* ZrRuN (space group P4/nmm): HSEsol calculated band-gap energy 0.00 eV
* RhO2 (space group P42/mnm), -3% biaxial strain in the (110) plane: DFT-PBEsol calculated band-gap energy 0.00 eV
* Sc2AlN3 (space group I4/mmm): revPBE calculated band-gap energy 0.36 eV
* antifluorite Be2C, under 20 GPa: DFT-r2SCAN calculated band-gap energy 1.56 eV
* anti-La2O3-type Mg3Sb2: GW (G₀W₀@PBE) calculated band-gap energy 0.54 eV; vs experiment: band gap = 0.82 eV (α, 298 K)
* ordered Sc0.5In0.5N (space group P4/mmm), [001], [110] shear strain component = +5.4%: DFT-PBEsol calculated band-gap energy 0.53 eV
* 2H-SiC (space group P63mc), at 5 GPa: PBE0 calculated band-gap energy 3.95 eV; vs experiment: SiC (2H, P63mc) at ambient pressure: band gap = 3.2 eV
* zinc-blende ZnSe (space group F-43m): GW (G₀W₀@PBE) calculated band-gap energy 2.12 eV; vs experiment: band gap = 2.7 eV (zincblende, 298 K)
* KSnAs (space group P63mc): GW (G₀W₀@PBE) (remark: doubtful: the step to a band edge, which was taken from another method's bands, may not hold here) calculated band-gap energy 0.77 eV; vs experiment: band gap = 0.65 eV (powder, diffuse reflectance)
* Al3PAs2 (space group P3m1), +1% (10-10) biaxial strain: HSE06+D3(BJ) calculated band-gap energy 1.96 eV
* cubic SrF2, under 10 GPa: GW (G₀W₀@PBE) calculated band-gap energy 10.79 eV
* AlBAs2 (space group P-4m2), under 6 GPa: GW (G₀W₀@PBE) calculated band-gap energy 1.07 eV
* cubic Na3SbSe4, +1.5% (001) biaxial strain, out-of-plane dimension fixed: HSE06@PBE calculated band-gap energy 2.03 eV
* rock-salt CaS (space group Fm-3m): GW (G₀W₀@LDA) calculated band-gap energy 4.12 eV; vs experiment: band gap = 4.43 eV (NaCl structure, 2 K, indirect, X-Gamma)
* ordered In0.5Ga0.5P (space group P3m1), cell parameters taken from InAlP2: DFT-PBE calculated band-gap energy 0.51 eV; vs experiment: unstrained In0.5Ga0.5P (alloy, F-43m): band gap = 1.9 eV (298 K, direct, random alloy (disordered Ga/In))
* Nb, uniaxial strain ε = -2% along [110]: DFT (LDA) calculated band-gap energy 0.00 eV; vs experiment: unstrained Nb (Im-3m): band gap = 0 eV (a metal, no gap)
* trigonal LiNbO3: HSE06@PBE calculated band-gap energy 5.45 eV; vs experiment: band gap = 4.09 eV (UV absorption edge)
* B2 ZrRu (space group Pm-3m), +3% biaxial strain in the (001) plane: WC calculated band-gap energy 0.00 eV
* AlAs: HSE06@PBE calculated band-gap energy 2.10 eV; vs experiment: band gap = 2.16 eV (approximate)
* ordered Ta0.5Nb0.5C (space group P-6m2): WC calculated band-gap energy 0.00 eV
* KBrF4 (space group I4/mcm): DFT (LDA) calculated band-gap energy 3.08 eV
* half-Heusler TiRhSb: DFT-HSE06 calculated band-gap energy 1.53 eV
* ZnTe (space group F-43m): DFT-PBEsol calculated band-gap energy 1.24 eV; vs experiment: band gap = 2.26 eV (298 K)
* MgO: HSEsol calculated band-gap energy 6.41 eV; vs experiment: band gap = 7.77 eV